| Crystal | Symmetry | Case | Method | Cell volume per atom [Å^3/atom] | measured |
|---|---|---|---|---|---|
| orthorhombic BaAu2SnSe4 | I222, no. 23 | - | PBEsol | 28.1 | - |
| LaPtBN | P4/nmm | - | PBEsol | 14.1 | - |
| monoclinic Ca2SnTe3 | C2/m, no. 12 | - | r2SCAN | 32.7 | - |
| trigonal Ga2AlBAs4 | P3m1, no. 156 | - | OFR2 | 20.4 | - |
| orthorhombic InGaAl3As5 | Imm2, no. 44 | - | HSE06 | 24.0 | - |
| Ba2SnGeO6 | P21 | - | HSE06 | 17.8 | - |
| tetragonal Mg4RhNi | P4/mmm, no. 123 | - | r²SCAN-L | 16.5 | - |
| rhombohedral MgSc2HfO6 | R3, no. 146 | - | MN15 | 11.5 | - |
| TaW | Cmme | - | HSEsol | 16.5 | - |
| tetragonal BaSnN2 | P4/nmm, no. 129 | - | MS-B86bl | 18.2 | - |
| α-hafnium nitride bromide | - | - | HSE06+D3(BJ) | 20.2 | volume 21.12 Å³/atom (diffraction) |
| TaVCu6Zn4 | I4/mmm | at 10 GPa | r2SCAN | 12.1 | - |